Simulation summary

SevenNet-l3i5+D3(BJ) (machine-learned potential) predicts that HgZnSeTe (space group R3m) has a B$_0$ of 48 GPa. MACE-MPA-0 (machine-learned potential) predicts that the scandium titanium sulfide Sc$_2$Ti$_2$S$_7$ (space group C2/m) has a B$_0$ of 44 GPa. GGA-PBE gives Pt a B$_0$ of 246 GPa. Measurements on it find a bulk modulus of 282.7 GPa (298 K). vdW-DF-cx gives VFe (space group Pm-3m) a B$_0$ of 247 GPa. In experiments on VFe (Pm-3m), the bulk modulus is 176 GPa (ultrasonic pulse-echo). PET-OMat-S (machine-learned potential) predicts that Mn$_2$FeNi$_5$ intermetallic (space group Pmmm) has a B$_0$ of 135 GPa. MACE-MPA-0 (machine-learned potential) predicts that LiRhNiBi intermetallic (space group F$\bar{4}$3m) has a B$_0$ of 101 GPa. MACE-MPA-0 (machine-learned potential) gives MgSiO$_3$ (space group R3c) a B$_0$ of 216 GPa. As measured, MgSiO3 (perovskite, Pnma) has a bulk modulus of 258 GPa (powder, isothermal, pressure derivative assumed 4, static compression). PET-OMat-S (machine-learned potential) predicts that ilmenite SnZnO$_3$ has a B$_0$ of 143 GPa. SevenNet-l3i5+D3(BJ) (machine-learned potential) gives In3AlO6 (space group R3) a B$_0$ of 171 GPa. SevenNet-0 (machine-learned potential) predicts that LaScHf2O7 (space group Immm) (C2 order with 67% unlike pairs) (remark: doubtful: the cells may differ in a second way, such as a distortion that only some of them made, so their differences needn't come from the stated change) has a B$_0$ of 155 GPa. MACE-MPA-0 (machine-learned potential) gives AlSc2N3 (space group P-3m1) a B$_0$ of 214 GPa. CHGNet 0.3.0 (machine-learned potential) gives Ag a B$_0$ of 74 GPa. Measurements on Ag (Fm-3m) find a bulk modulus of 105 GPa. GGA-PBE predicts that B1 MgS has a B$_0$ of 75 GPa. Measurements on it find a bulk modulus of 78.9 GPa. r²SCAN predicts that B2 CoAl (space group Pm-3m) (on the lattice of CoFe) has a B$_0$ of 181 GPa. Experiment gives unstrained CoAl (Pm-3m) a bulk modulus of 162 GPa. PBE+D3(BJ) predicts that Al2NP (space group R3m) has a B$_0$ of 118 GPa. r²SCAN gives Mg2C (space group Fm-3m) a B$_0$ of 100 GPa. Experiment gives it a bulk modulus of 87 GPa (cubic). GGA-PBE predicts that the tin carbide SnC$_7$ (space group P$\bar{4}$3m) has a B$_0$ of 265 GPa. MACE-MPA-0 (machine-learned potential) gives SnSiO$_4$ (space group Pc) a B$_0$ of 38 GPa. MACE-MPA-0 (machine-learned potential) predicts that Ca$_3$Cd$_8$ intermetallic (space group Im$\bar{3}$m) has a B$_0$ of 38 GPa. PET-MAD-S 1.6 (machine-learned potential) gives PdCd3 (space group Pm-3m) a B$_0$ of 85 GPa. MACE-MPA-0 (machine-learned potential) gives rock-salt ZrO (space group Fm-3m) a B$_0$ of 280 GPa. MACE-MPA-0 (machine-learned potential) predicts that Co4Ag5Sn3 (space group P3m1) has a B$_0$ of 97 GPa. PET-MAD-S 1.6 (machine-learned potential) gives the hafnium niobium germanide HfNbGe$_4$ (space group F222) a B$_0$ of 124 GPa. MACE-MPA-0 (machine-learned potential) predicts that the manganese cobalt aluminum nitride Mn$_3$Co$_3$Al$_2$N$_2$ (space group Pmmm) has a B$_0$ of 185 GPa. PBE+D3 predicts that the cesium lead fluoride Cs$_2$PbF$_6$ (space group Fm$\bar{3}$m) (at the lattice parameters of Cs$_2$GeF$_6$) has a B$_0$ of 26 GPa. SevenNet-0+D3(BJ) (machine-learned potential) gives Al2SeS (space group P-6m2) a B$_0$ of 20 GPa. PET-MAD-S 1.6 (machine-learned potential) gives WMo$_3$ intermetallic (space group P2/m) a B$_0$ of 189 GPa. PET-MAD-S 1.6+D3(BJ) (machine-learned potential) predicts that K$_4$I$_3$Cl (space group Pm$\bar{3}$m) has a B$_0$ of 14 GPa. EAM (force field) predicts that CoTiAl$_2$ intermetallic (space group R3m) (remark: doubtful: it relaxed to a cell whose proportions differ from the given one's by over 8%) has a B$_0$ of 91 GPa. PBE+D3(BJ) gives TaHfSSe$_3$ (space group P3m1) a B$_0$ of 41 GPa. PET-MAD-S 1.6 (machine-learned potential) predicts that the gallium indium antimonide GaInSb$_2$ (space group P3m1) has a B$_0$ of 44 GPa. MACE-MPA-0 (machine-learned potential) gives Li$_3$In intermetallic (space group Fm$\bar{3}$m) (at the lattice parameters of Li$_3$Cd) a B$_0$ of 24 GPa.